Computed values

compound  symmetry  system  method  result  measured
Ge2 Pb1 Si1  P-4m2  P222 site ordering  PBEsol  unit-cell parameter a 4.203 Å; unit-cell parameter c 5.863 Å; theoretical density 6.102 g cm⁻³; average nearest-neighbor distance 2.509 Å  -
Hf1 Pt1 S4  P3m1  lattice parameters set to HfSnS4 values  GW (G0W0@PBE)  calculated smallest direct gap 2.361 eV  -
Ge1 O4 W1  Pnna  (010)-plane biaxial strain: -1%  PET-OMAD-S (machine-learned potential)  strain energy 1.687 meV/atom; average in-plane normal stress (+ tensile, − compressive) -2.154 GPa  -
S4 Si1 Sn1  P-4m2  -  SevenNet-l3i5+D3(BJ) (machine-learned potential)  incompressibility 26 GPa  -
Bi1 In1 S3  R3c  -  PBEsol  volume per atom 24.5 Å3/atom  -
calcite-type indium orthoborate  -  -  r2SCAN+rVV10  calculated VBM–CBM gap 3.57 eV  band gap = 5.4 eV (powder)
MnFe2Co  Pmmm  -2.25% uniaxial strain along [100], other dimensions held  PBE  density of states within about 0.2 eV of the Fermi energy 0.913 states/eV per atom; mean Fermi velocity ⟨vF⟩ 2.684 10⁵ m/s; spin polarisation near the Fermi level 56.10 %; max. atomic spin moment ms 2.473 Bohr magnetons; strain energy 5.258 meV/atom; stress along the uniaxial loading direction (positive for tension) -6.934 GPa  -
Al4 Se3 Te3  P2/m  (001)-plane biaxial strain: +1%  PBE+D3(BJ)  density of states within about 0.2 eV of the Fermi energy 0.197 states/eV per atom; strain energy 1.883 meV/atom; average in-plane normal stress (+ tensile, − compressive) 1.274 GPa  -